Calculated properties

With DFT-HSE06, we obtain for HfSiC2 [R3m, #160] (ε_biax = +1.2% in the (0001) plane) a theoretical Eg of 2.1 eV.
Calculations on Na3Y2LuS6 [C2/m, #12] with PET-OMAD-S (machine-learned potential) yield an atomic volume of 22 A^3/atom.
Calculations on Ag2Cd [R-3m, #166] (cell parameters taken from Ag2In) with revPBE yield a near-Fermi-level density of states (DOS, window half-width ≈ 0.2 eV) of 0.308 states/eV per atom.
With DFT-PBE, we obtain for BaCO3 [R3m, #160] (+3% axial strain in the [0001] direction) an elastic strain energy of 1.114 meV/atom and a tension-positive uniaxial stress of 0.778 GPa.
Calculations on ordered Ga0.5Al0.5P [P-4m2, #115] (ε_biax = -2% in the (001) plane) with DFT-r2SCAN yield an electron effective mass of 0.48 m0.
Calculations on tetragonal PdO [P42/mmc, #131] (at 5 gigapascals) with DFT-PBE yield an atomic volume of 13 A^3/atom. Measurements on PdO (P42/mmc) at ambient pressure find a volume of 12.23 Å³/atom (diffraction).
With DFT-PBEsol, we obtain for diamond-cubic Ge [Fd-3m] a unit cell dimension a of 5.672 Å, a theoretical density of 5.289 g cm⁻³, an average nearest-neighbor distance of 2.456 Å and an average distance between Ge and its 4 nearest neighbours of 2.456 Å. When Ge (Fd-3m) is measured, a = 5.66 Å and the density is 5.32 g/cm³ (fcc, 293 K).
Calculations on Ti2VC3 [I4/mmm] with PET-OMAD-S (machine-learned potential) (remark: without LO-TO splitting) yield a top zone-centre optical mode of 714 cm⁻¹.